Computed values

Task: estimate the r²SCAN result for wurtzite indium nitride.
Answer: volume per atom 15.6 A^3/atom
Experimentally, it has a volume of 15.39 Å³/atom (diffraction).

Task: estimate the MACE-MPA-0 (machine-learned potential) result for orthorhombic scandium niobate in Cmmm (remark: without LO-TO splitting).
Answer: ω_max(Γ) 745 cm⁻¹

Task: estimate the MACE-MPA-0+D3(BJ) (machine-learned potential) result for CdHgTe2 in P3m1 (at 1 GPa) (remark: without LO-TO splitting).
Answer: ω_max(Γ) 144 cm⁻¹

Q: What does PET-OMat-S (machine-learned potential) give for cubic PtZn2 in Fm-3m?
A: The softest optical mode frequency at q = 0 (negative if unstable) is 155.7 cm⁻¹.

Task: estimate the PBE0@PBE result for monoclinic ordered Sn0.125Si0.875C in Cm.
Answer: calculated energy gap 3.19 eV

Task: estimate the LDA+U result for orthorhombic Pb2TiSnO6 in Pmm2 (+3.6% shear strain between [010] and [001]).
Answer: electron band mass 0.53 m0

Q: What does LDA give for B1 scandium nitride?
A: The volume per atom is 10.9 A^3/atom.
Experimentally, it has a volume of 11.46 Å³/atom (diffraction).

Q: What does rev-vdW-DF2 give for trigonal ordered MoS1.5Se0.5 in P3m1 (+1.5% uniaxial strain along [1-100])?
A: The volume per atom is 18.8 A^3/atom.

Q: What does GGA-PBEsol give for tetragonal ordered Mg0.5Zn0.5O in P4/mmm (+3% biaxial strain in the (001) plane, other dimensions held)?
A: The strain energy per atom is 18.43 meV atom⁻¹ and the ⟨σ∥⟩ (tension positive) is 9.806 GPa.

Task: estimate the GGA-PBE result for a sheet of PbBr2.
Answer: average in-plane Young's modulus of the sheet 14.37 N/m

Task: estimate the MACE-MPA-0 (machine-learned potential) result for monoclinic AsPO5 in Cc.
Answer: K0 31 GPa

Q: What does GGA-PBE give for rhombohedral ScGaSb2 in R-3m?
A: The average DOS within approximately ±0.2 eV of the Fermi level is 0.617 states/eV per atom and the average band velocity magnitude at EF is 5.947 10⁵ m/s.

Q: What does GGA-PBE give for MnPtNi6 in P4/mmm (at 10 GPa)?
A: The magnetic moment is 0.82 μB per atom.

Task: estimate the RPBE result for Sn3N4 in I-43d (remark: doubtful: it includes the strain energy of another functional's geometry).
Answer: formation energy 0.52 eV atom⁻¹

Task: estimate the GGA-PBEsol result for rhombohedral ordered Ge1.5Si1.5N4 in R-3m.
Answer: calculated Eg^dir 1.644 eV

Task: estimate the MACE-MPA-0 (machine-learned potential) result for AgGaOSe in R3m.
Answer: volume per atom 15.8 A^3/atom

Q: What does GGA-PBEsol give for rhombohedral InFe3O6 in R3 (-1.5% biaxial strain in the (0001) plane)?
A: The maximum local spin moment is 3.719 μ_B and the ⟨σ∥⟩ (tension positive) is -5.194 GPa.

Task: estimate the GGA-PBEsol result for cubic MnFeCoSn in F-43m (-2.25% uniaxial strain along [110], other dimensions held).
Answer: average DOS within approximately ±0.2 eV of the Fermi level 0.768 states/eV per atom, average band velocity magnitude at EF 1.603 10⁵ m/s, spin polarisation near the Fermi level 73.63 %, maximum local spin moment 2.775 μ_B, strain energy per atom 7.151 meV atom⁻¹ and applied uniaxial stress (σ > 0 for tension) -8.154 GPa

Q: What does PBE+U give for tetragonal Li3CrF6 in P-4n2?
A: The lattice constant a is 4.838 Å and the lattice parameter c is 8.905 Å.

Task: estimate the GGA-PBE result for Nb2CN in P4/mmm (remark: without LO-TO splitting).
Answer: ω_max(Γ) 533 cm⁻¹

Task: estimate the HSE06@PBE result for YGaAlN3 in P21 (+0.8% uniaxial strain along [010]).
Answer: calculated Eg^dir 3.966 eV

Q: What does rev-vdW-DF2 give for Fe2Pt3 in R-3m (spins alternating (11-20) planes)?
A: The magnetic moment is 0.00 μB per atom.

Q: What does GGA-PBEsol give for trigonal Y3Sc2InN6 in P3m1?
A: The Voigt–Reuss–Hill shear modulus is 117.6 GPa, the Young's modulus (Voigt–Reuss–Hill average) is 290.6 GPa, the C11 is 352.4 GPa, the C12 is 105.1 GPa and the C13 is 94.74 GPa.

Q: What does GFN1-xTB (tight binding) give for orthorhombic ordered Zr0.25Ti0.75O2 in C222 (+2% uniaxial strain along [001])?
A: The volume per atom is 10.9 A^3/atom.